crystal; space group; theory; remark; net magnetic moment [μB/atom]; experiment
GdIn3; Pm-3m, no. 221; BLYP; in its own antiferromagnetic order; 0.00; -
rock salt EuTe; -; BLYP; -; 3.50; -
B2 HfCo; Pm-3m, no. 221; DFT-r2SCAN; -; 0.48; -
K3Cr2P3S12; P2_1/c, no. 14; AM05; "it relaxed far from the starting structure; in its own antiferromagnetic order"; 0.00; -
VCl3; R-3, no. 148; MS2; -; 0.50; -
NaFeO2; Pna2_1, no. 33; BEEF-vdW; in its own antiferromagnetic order; 0.00; NaFeO2 (R-3m): saturation moment per atom = 1.25 μB (in a saturating field, pulsed-field magnetization to 25 T)
MoI2; Cmce, no. 64; revTPSS; it relaxed far from the starting structure; 0.00; -
A15 Cr3Ga; Pm-3n; RPBE; -; 0.00; -
alpha-Fe2O3; R-3c, no. 167; HSEsol; in its own antiferromagnetic order; 0.00; saturation moment per atom = 0.002 μB (α (hematite), in a saturating field, along perpendicular to [111], weak ferromagnetic moment of canted antiferromagnet)
perovskite NaMnF3; -; OFR2; in its own antiferromagnetic order; 0.00; -
rhombohedral CrBr3; -; BEEF-vdW; -; 0.75; saturation moment per atom = 0.75 μB (layered rhombohedral, magnetization)
kagome Fe3Sn2; R-3m; DFT-r2SCAN; -; 1.47; net moment = 1.18 μB/atom (roughly, at 5 K)
Magnéli phase W10O29; -; SCAN; -; 0.00; -
EuF3; Pnma; DFT (LDA); -; 1.50; -
hexagonal VB2; -; vdW-DF3-opt2; -; 0.00; -
cubic perovskite TlMnCl3; -; rev-vdW-DF2; in its own antiferromagnetic order; 0.00; -
Ca2CuO3; Immm, no. 71; revTPSS; in its own antiferromagnetic order; 0.00; -
GdCd4O(BO3)3; Cm; optB88-vdW; -; 0.39; -
CuF; F-43m; DFT-HSE06; -; 0.00; -
TiAu2; I4/mmm; MS2; in its own antiferromagnetic order; 0.00; -
perovskite KNiF3; -; r²SCAN+D4; in its own antiferromagnetic order; 0.00; -
GdC2; I4/mmm, no. 139; r²SCANh; in its own antiferromagnetic order; 0.00; -
211 MAX phase Cr2AlC; -; vdW-DF3-opt2; in its own antiferromagnetic order; 0.00; -
CoB; Pnma, no. 62; revTPSS; -; 0.00; -
Cs; Im-3m, no. 229; optB86b-vdW; -; 0.00; -
fayalite (Fe2SiO4); -; PBE+D3; "D3 may have made this false; in its own antiferromagnetic order"; 0.00; -
Cr5Si3; I4/mcm; optB88-vdW; -; 0.00; -
LiCuVO4; Imma, no. 74; r²SCAN+rVV10; in its own antiferromagnetic order; 0.00; saturation moment per atom = 0.1643 μB (single crystal, in a saturating field, along c, 1.3 K, pulsed-field magnetisation)
hcp Sc; P63/mmc; BLYP; -; 0.00; -
hexagonal CrH; P6_3/mmc, no. 194; r²SCANh; in its own antiferromagnetic order; 0.00; -
MnB4; P2_1/c, no. 14; HSEsol; in its own antiferromagnetic order; 0.00; -
hcp Co; P63/mmc; r²SCAN+rVV10; -; 1.74; saturation moment per atom = 1.72 μB (extrapolated to 0 K)